Calculated properties

Compound  Symmetry  Theory  Isotropic Eliashberg Tc [K]  measured
hexagonal ThBeSi (thorium beryllium silicide)  P63/mmc, #194  isotropic Eliashberg theory in PBEsol  0.0  -
tetragonal Lu-Hf-Au compound LuHfAu4  P4/mmm, #123  isotropic Eliashberg theory in PBEsol  0.0  -
cubic Li-Hg-In compound Li2HgIn  Fm-3m, #225  isotropic Eliashberg theory in PBEsol  1.5  -
cubic Sr-Ag-Cd compound Sr2AgCd  Fm-3m, #225  isotropic Eliashberg theory in PBEsol  0.2  -
spinel CuZr2S4  -  isotropic Eliashberg theory in r2SCAN  1.2  -
SrCaRh4  F-43m  isotropic Eliashberg theory in r2SCAN  17.6  -
rhombohedral ordered BaMg0.5Cd1.5  R-3m, #166  isotropic Eliashberg theory in PBEsol  5.7  -
cubic Ra-Ac-Bi compound RaAc3Bi4  Pm-3m, #221  isotropic Eliashberg theory in PBEsol  0.0  -
rhombohedral Ti5N4H  R-3m, #166  isotropic Eliashberg theory in r2SCAN  19.0  -
CdPo  Fm-3m  isotropic Eliashberg theory in PBEsol  3.9  -
rock-salt indium monophosphide  -  isotropic Eliashberg theory in PBEsol  7.8  -
cubic SrPtGe (strontium platinum germanide)  P213, #198  isotropic Eliashberg theory in PBEsol  0.0  -
α2-trititanium aluminide  -  isotropic Eliashberg theory in PBEsol  0.0  -
hexagonal Tl-Bi compound Tl2Bi  P-62m, #189  isotropic Eliashberg theory in r2SCAN  2.8  -
tetragonal In-Pb-Sn compound In2Pb4Sn  I4/mmm, #139  isotropic Eliashberg theory in PBEsol  5.1  -
rhombohedral TbSc4S5 (terbium scandium sulfide)  R-3m, #166  isotropic Eliashberg theory in r2SCAN  0.8  -
cubic Na-Sr-Au compound NaSrAu4  F-43m, #216  isotropic Eliashberg theory in PBEsol  0.0  -
tetragonal CuGeP2  P-4m2, #115  isotropic Eliashberg theory in PBEsol  0.0  -
CaYSi4  I-4m2  isotropic Eliashberg theory in r2SCAN  2.4  -
rhombohedral Li2Zr2P3 (lithium zirconium phosphide)  R-3m, #166  isotropic Eliashberg theory in PBEsol  0.2  -
tetragonal WP (tungsten monophosphide)  I41md, #109  isotropic Eliashberg theory in PBEsol  3.6  WP (Pnma): superconducting temperature 0.84 K (by electrical resistivity, on a single crystal)
AlB2-type BaGa2  -  isotropic Eliashberg theory in PBEsol  2.2  -
rhombohedral Sc3Be2Si2As  R-3m, #166  isotropic Eliashberg theory in PBEsol  0.0  -
tetragonal RbAgF3 (rubidium silver fluoride)  I4/mcm, #140  isotropic Eliashberg theory in PBEsol  0.5  -
orthorhombic LaBN  Cmcm, #63  isotropic Eliashberg theory in PBEsol  5.4  -
tetragonal Zr-Cd compound ZrCd  P4/mmm, #123  isotropic Eliashberg theory in PBEsol  0.0  -
hexagonal Nb2AuC (niobium gold carbide)  P63/mmc, #194  isotropic Eliashberg theory in PBEsol  0.3  -
trigonal BaGeSi  P3m1, #156  isotropic Eliashberg theory in PBEsol  0.0  -
hexagonal La-Ir-Zn compound LaIr3Zn2  P6/mmm, #191  isotropic Eliashberg theory in PBEsol  5.7  -
hexagonal La-Th compound La2Th  P63mc, #186  isotropic Eliashberg theory in PBEsol  6.7  -
cubic Sc-Ru-In compound ScRu2In  Fm-3m, #225  isotropic Eliashberg theory in PBEsol  4.4  -
tetragonal Ca-Ir-In compound CaIrIn5  P4/mmm, #123  isotropic Eliashberg theory in PBEsol  0.0  -